- AlB2N2P(100) in No. 119, 7.4 Å film: LDA electron affinity χ 4.64 eV
- YNi4GaAl2(11-20) in No. 166, 8.0 Å film: HISS E_vac − E_F 4.33 eV
- Nb2AuC(11-20) in No. 160, 6.2 Å film: r²SCAN near-Fermi-level density of states (DOS, window half-width ≈ 0.2 eV) 0.470 states/eV per atom
- IrRhNi2Al4 in R-3m, (11-20) surface, 10.4 Å film: HSE06 E_vac − E_F 4.98 eV
- Ti3MoC3N in No. 160: LDA near-Fermi-level density of states (DOS, window half-width ≈ 0.2 eV) 0.379 states/eV per atom
- ScInN2 in Pmc21, (010) surface, 18.3 Å film: r²SCAN ionisation energy 5.31 eV
- Mg2CdZn3S6 in No. 8: PBEsol (remark: doubtful: it relaxed to a cell whose proportions differ from the given one's by over 8%) calculated max. energy gap near E_F 2.090 eV, calculated highest occupied to lowest unoccupied eigenvalue gap 2.090 eV
- Hf2Zr2MoC5 in No. 160, neutral V_Zr defect (site 2 of 2), 30-atom cell: HSE06 near-Fermi-level density of states (DOS, window half-width ≈ 0.4 eV) 0.332 states/eV per atom
- KSmS2(11-20) in No. 166, 4.1 Å film: r²SCAN largest on-site spin moment 5.004 μB
- HfTeH2 in No. 160, I_Te defect, 1 in 16: HSE06 (remark: doubtful) substitution energy E_sub 1.36 eV
- RbUAuSe3 in Cmcm, (110) surface, 4.0 Å film: r²SCAN net magnetization 0.33 Bohr magnetons per atom
- Sr2Cu6As5(101) in No. 139, 8.2 Å film: r²SCAN (remark: doubtful: the cells may differ in a second way, such as a distortion that only some of them made, so their differences needn't come from the stated change) E_vac − E_F 4.47 eV
- K4BeP2(11-20) in No. 166, 5.5 Å film: r²SCAN calculated lowest direct bandgap 0.798 eV
- Ca9Sn3O2 in No. 164, Ga_Sn defect (site 2 of 2), 1 in 6: PBEsol substitution energy E_sub 1.45 eV
- LiNb3O8 in Cmcm, Pt substituting for Li, 1 in 4: HSE06 calculated max. energy gap near E_F 2.701 eV, calculated highest occupied to lowest unoccupied eigenvalue gap 0.000 eV [experiment: undoped LiNb3O8 (P21/c): band gap 3.71 eV (powder, diffuse reflectance)]
- Ti3Cu3O in No. 227, Ag_Cu defect (6-fold site), 1 in 12: rev-vdW-DF2+U near-Fermi-level density of states (DOS, window half-width ≈ 0.4 eV) 0.808 states/eV per atom